Calculated properties

Formula & Space group & System & experiment & Functional & Remark & Result \\
\hline
In$_{5}$AlP$_{4}$As$_{2}$ & P3m1 & - & - & AM05 & - & calculated bandgap 0.44 eV \\
HfZn2Al & P4/mmm & - & - & DFT (PBEsol) & - & bulk modulus 116 GPa \\
alpha-NaOH & - & at a pressure of 1.5 GPa & - & DFT (PBE) & - & first-shell O bond distance (max.) 0.973 Å; dilatation ΔV/V -6.416 % \\
CoNi3Al4 & R-3m & -1.5% biaxial strain in the (0001) plane & - & DFT (PBEsol) & - & lattice parameter a 3.973 Å; lattice constant c 19.98 Å; mass density 6.256 g cm⁻³; mean nearest-neighbour (NN) spacing 2.437 Å; minimum first-shell coordination distance d$_{min}$ of Co 2.438 Å; first-shell Co bond distance (max.) 2.489 Å \\
KSrCO$_{3}$F & P-6m2 & - & a = 5.26, c = 4.696 Å (293 K, diffraction) & DFT (PBE) & - & lattice parameter a 5.327 Å; lattice constant c 4.766 Å; mass density 2.916 g cm⁻³; mean nearest-neighbour (NN) spacing 1.850 Å; minimum first-shell coordination distance d$_{min}$ of C 1.303 Å; first-shell C bond distance (max.) 1.303 Å \\
LaVO$_{2}$S & P4/mmm & at a pressure of 8 GPa & - & DFT (PBEsol) & - & dilatation ΔV/V -5.389 % \\
ordered Sc$_{0.5}$Al$_{0.5}$N & P3m1 & - & - & r2SCAN meta-GGA & doubtful: it includes the strain energy of another functional's geometry & enthalpy of formation -1.65 eV atom⁻¹ \\
VPtSSe$_{3}$ & P3m1 & - & - & r2SCAN+D3(BJ)-ATM & - & D(E) averaged from about 0.2 eV below to about 0.2 eV above E$_{F}$ 0.452 states/eV per atom; degree of spin polarisation around E$_{F}$ 75.10 %; maximum site-projected spin moment 1.460 μB \\
LiLu4AlS8 & F-43m & - & - & HSE06 hybrid DFT & - & calculated E$_{g}$ (direct) 2.160 eV \\
trigonal Te & P3121 & - & volume = 33.99 Å³/atom (diffraction) & PBE+D3(BJ) & - & cell volume per atom 31.8 Å^3/atom \\
TaTi$_{3}$Si$_{4}$ & Pmmm & (100)-plane biaxial strain: +1.2% & - & MACE-MPA-0 (machine-learned potential) & - & cell volume per atom 15.0 Å^3/atom \\
Pb6ZnTe7 & R-3m & - & - & GFN1-xTB (tight binding) & - & lowest zone-center optical phonon frequency (negative if imaginary) 32.58 cm^-1 \\
Mg$_{5}$LaY$_{4}$ & P4/mmm & - & - & PET-OMAD-S (machine-learned potential) & - & C$_{44}$ 37.27 GPa \\
alpha-Ga$_{2}$O$_{3}$ & - & +4.5% [0001]/[1-100] shear strain & - & DFT (PBEsol) & - & mean nearest-neighbour (NN) spacing 1.921 Å; minimum first-shell coordination distance d$_{min}$ of Ga 1.915 Å; first-shell Ga bond distance (max.) 2.133 Å \\
ordered HfS$_{1.5}$Se$_{0.5}$ & P3m1 & (0001)-plane biaxial strain: -1.5% & - & PBE+D3(BJ) & - & lattice parameter a 3.578 Å; lattice constant c 11.73 Å; mass density 6.797 g cm⁻³; mean nearest-neighbour (NN) spacing 2.551 Å; minimum first-shell coordination distance d$_{min}$ of S 2.522 Å; first-shell S bond distance (max.) 2.537 Å \\
α-Na$_{2}$IrO$_{3}$ & - & -1.2% [010] uniaxial strain & unstrained Na2IrO3 (C2/m): ordered moment = 0.22 μB (for Ir, zigzag order, neutron diffraction) & DFT (PBEsol) & - & D(E) averaged from about 0.4 eV below to about 0.4 eV above E$_{F}$ 0.479 states/eV per atom; degree of spin polarisation around E$_{F}$ -38.78 %; maximum site-projected spin moment 0.440 μB; strain energy per atom 0.673 meV/atom; σ$_{uniaxial}$ (tensile > 0) -1.574 GPa \\